Calculated properties

compound  symmetry  case  method  remark  computed band gap [eV]  measured
ordered YAl0.5Ga0.5O3  R3  -  PBE0  -  6.04  -
ordered CdS0.25Se0.25Te0.5  Pm  +1% uniaxial strain along [010], other dimensions held  HSE06  -  0.67  -
SrMgBr4  R-3m  -  LDA (VWN)  -  2.35  -
GaAl2InO6  Cm  -  r2SCAN  -  2.80  -
CrTi6C4Al  P-6m2  +1% biaxial strain in the (0001) plane, other dimensions held  PBE  -  0.00  -
GaS  -  freestanding sheet, +4.8% biaxial strain in its plane  r2SCAN  -  1.89  -
Cd2MgSe3  P3m1  P3m1 order with 33% unlike pairs  HSE06  -  1.89  -
BiBr  C2/m  -  GW (G₀W₀@PBEsol)  -  1.25  -
Ni2PtIrSi4  Pm  +1% uniaxial strain along [001], other dimensions held  r2SCAN  -  0.00  -
LuNbO4  Cmmm  -  HSE06@PBE  -  4.29  -
S  P3221  at 1 GPa  r2SCAN  -  1.69  S (orthorhombic, Fddd) at ambient pressure: band gap 2.6 eV
Sb2SSeTe  R3m  +0.75% biaxial strain in the (0001) plane  B3LYP  doubtful: the step to a band edge, which was taken from another method's bands, may not hold here  0.99  -
PbSi5C6  P3m1  -  HSE06@PBE  -  0.86  -
BiGaO3  R3c  -  HSE06@PBE  -  4.31  -
KCoF3  P4/mmm  -3% uniaxial strain along [100], other dimensions held  AM05  -  0.00  -
SnO  Pmn21  -  LDA  -  1.25  SnO (P4/nmm): band gap 0.7 eV (indirect, approximate)
SnPt2S3Se3  P3m1  -0.75% uniaxial strain along [11-20]  r²SCAN+D3(BJ)  -  0.71  -
NbTi3N4  I4/mmm  -  PBE  -  0.00  -
ordered Sc0.25In0.25Al0.5N  P2/m  -  r2SCAN  -  2.30  -
AlW2Mo3  Pm  +1% biaxial strain in the (100) plane  r2SCAN  -  0.00  -
Sn2CO6  C222  -  PBEsol  -  1.70  -
InLiCs2Cl6  R-3m  +1.6% biaxial strain in the (0001) plane, other dimensions held  PBEsol  -  3.32  -
PbO  -  freestanding sheet  HSE06@PBE  -  3.67  -
PdBi  Cmc21  +1.5% uniaxial strain along [100]  RPBE  -  0.00  unstrained PdBi (orthorhombic, Cmc21): band gap 0 eV (a metal, no gap)
zincblende GaAs  F-43m  -  GW (G₀W₀@PBE)  -  0.93  band gap 1.4 eV (300 K)
InAgPCl  P3m1  +1.5% biaxial strain in the (10-10) plane  PBE  -  0.67  -
GaY2N3  P3m1  on the lattice of In2GaN3  PBEsol  -  1.27  -
SnPb4Se5  I4/mmm  +1.6% uniaxial strain along [001]  PBE  -  0.16  -
ordered Ga0.5Al1.5O3  R-3  +3% uniaxial strain along [0001]  PBE  -  4.35  Ga0.5Al1.5O3 (alloy, R-3c): band gap 7.88 eV (film, XPS energy-loss onset)
CrWS2Se2  P3m1  -2% biaxial strain in the (0001) plane  HSE06  -  0.85  -
beta-CsCl  -  -  HSE06  -  6.27  CsCl (Pm-3m): band gap 8.2 eV
Au7TlO4  C2/m  -  PBEsol  -  0.62  -